DFT results

AgPt4U (F-43m) was studied in MS1, where its V/N equals 17 Å³ per atom. Sr2ZnF6 (I4/mmm) was studied in SevenNet-l3i5 (machine-learned potential), where its V/N equals 14 Å³ per atom. In experiments on unstrained Cs2SiF6 (Fm-3m), the volume is 19.52 Å³/atom (diffraction). Within r2SCAN, caesium hexafluorosilicate (Fm-3m) (ε_biax = -2% in the (111) plane) is found to have a V/N of 19 Å³ per atom. FeNi9Zn2 (P4/mmm) was studied in PBEsol, where its V/N equals 11 Å³ per atom. When unstrained Ni2SiO4 (Fd-3m) is measured, the volume is 9.30 Å³/atom (293 K, diffraction). Within PET-OMat-S (machine-learned potential), γ-nickel(II) orthosilicate (-1.5% [111] uniaxial strain) is found to have a V/N of 10 Å³ per atom. Within TM, CrPd3 (I4/mmm) is found to have a V/N of 14 Å³ per atom. Cu2Nb2O7 (C2/m) was studied in MACE-MPA-0 (machine-learned potential), where its V/N equals 14 Å³ per atom. Within MS-PBEl, Cl6Cs2Np (Fm-3m) is found to have a V/N of 39 Å³ per atom.